Computed values

| formula | space group | case | experimental value | functional | remark | result |
|---|---|---|---|---|---|---|
| ordered Sc0.5In0.5N | Cmmm | 1/1 SL | - | r²SCAN | - | onset of strong absorption (10 per μm) 3.413 eV; reflectance at 589 nm 19.98 %; refractive index at 589 nm 2.617; extinction coefficient at 589 nm 0.000; refractive index at 193 nm 2.062; extinction coefficient at 193 nm 2.096 |
| L12 MnNi3 | - | - | volume = 11.60 Å³/atom (diffraction) | r2SCAN+rVV10 | - | volume 11.1 Å³/atom |
| ordered GeAs0.5P0.5 | Aem2 | 2/2 SL | - | LDA | - | computed band gap 0.00 eV |
| Os8AlGa | P4/n | 2 + 2 superlattice | - | optPBE-vdW | - | formation energy 0.14 eV/atom |
| Mo2CoPt | I4/mmm | - | - | GGA-PBEsol | - | density of states within about 0.4 eV of the Fermi level 0.830 states/eV per atom |
| NbPt3 | I4/mmm | - | - | PET-MAD-S 1.6 (machine-learned potential) | - | formation energy -0.70 eV/atom |
| TiPd2 | I4/mmm | - | - | SevenNet-0 (machine-learned potential) | - | formation energy -0.65 eV/atom |
| PdAuIn3 | P2/m | 1/1 SL | - | PET-OMat-S (machine-learned potential) | - | volume 22.0 Å³/atom |
| Au4In4BiSb | P-3m1 | 2 + 2 superlattice | - | r²SCAN | - | volume 24.6 Å³/atom |
| PbAt2 | - | sheet, two layers, turned 180°, At over a deeper At | - | LDA | - | computed band gap 1.75 eV |
| ZrCr2Se | Cmcm | - | - | MS2 | not the ground state; doubtful | density of states within about 0.4 eV of the Fermi level 0.700 states/eV per atom |
| ordered AgSbTe0.5Se0.5 | P21/c | 2/2 SL | - | GGA-PBEsol | - | volume 30.2 Å³/atom |
| Zr8NiPtAlGa | P422 | 1/1 SL | - | r²SCAN | - | density of states within about 0.4 eV of the Fermi level 1.170 states/eV per atom |
| Ga6N3P2As | Pm | - | - | SevenNet-0 (machine-learned potential) | - | transverse speed of sound in a polycrystal 2.298 km/s; elastic Debye temperature 299.1 K |
| Cd4CoCu3 | P4/mmm | - | - | r²SCAN | doubtful | shear modulus (Hill average) 33.47 GPa; Young's modulus (Hill average) 90.35 GPa; elastic constant C11 167.0 GPa; elastic constant C12 40.96 GPa; elastic constant C13 93.06 GPa; elastic constant C33 114.2 GPa |
| Ta4Nb2Mo3W3 | R-3m | 2/2 SL | - | GGA-PBEsol | - | volume 17.2 Å³/atom |
| Rb2CuAuC4 | P4/mmm | 2/2 SL | - | PET-MAD-S 1.6 (machine-learned potential) | - | formation energy 0.13 eV/atom |
| BaSrZr2As4 | P-3m1 | 2 + 2 superlattice | - | HSE | - | computed band gap 0.00 eV |
| Ba4GeP | P4/mmm | - | - | SG4 | - | density of states within about 0.4 eV of the Fermi level 0.605 states/eV per atom |
| AgAu | P4/mmm | 3/3 SL | - | GGA-PBEsol | - | density of states within about 0.4 eV of the Fermi level 0.283 states/eV per atom |
| ordered Hf3Sn0.5Ge0.5N | Amm2 | 1/1 SL | - | r²SCAN | - | volume 16.7 Å³/atom |
| AgAuIn4 | P-6m2 | 3/3 SL | - | PET-OMAD-S (machine-learned potential) | - | formation energy -0.03 eV/atom |
| Mg4PdPtCu6 | R-3m | 1/1 SL | - | MN12-SX | - | computed band gap 0.00 eV |
| ordered ZnSe0.25Te0.75 | R3m | - | - | PBEsol+U | - | volume 26.8 Å³/atom |
| Fe2In | P-3m1 | - | - | LDA | - | net magnetic moment 1.48 μB/atom |
| In2Ga2PN2Sb | C2 | 1/1 SL | - | GGA-PBEsol | - | formation energy -0.05 eV/atom |
| CrCo2In | Fm-3m | - | a = 6.06 Å (298 K) | GGA-PBEsol | - | lattice constant a 5.884 Å; density 9.281 g/cm³; mean distance to the nearest neighbour 2.548 Å; mean distance from Co to its 8 nearest neighbours 2.548 Å |
| Te2As2S | - | freestanding sheet, parallel-stacked bilayer, Te on top of As | - | r2SCAN+D3(BJ) | - | electron affinity 3.94 eV |
| Rh2PtTi4 | R-3m | - | - | r²SCAN | - | density of states within about 0.4 eV of the Fermi level 1.099 states/eV per atom |
| NbRuCoAl | F-43m | - | - | PBEsol+DMFT | - | largest lasting moment of a d shell in the paramagnet 0.613 μB; largest instantaneous moment of a d shell 1.684 μB; mass enhancement of the quasiparticles 1.823 |
| LaCuHg2 | Cmcm | - | - | r²SCAN | - | density 10.64 g/cm³; mean distance to the nearest neighbour 2.941 Å; lattice constant a 6.563 Å; lattice constant b 12.36 Å; lattice constant c 4.644 Å |
| TaMoV2C2 | Pm | - | - | r2SCAN+rVV10 | - | volume 11.9 Å³/atom |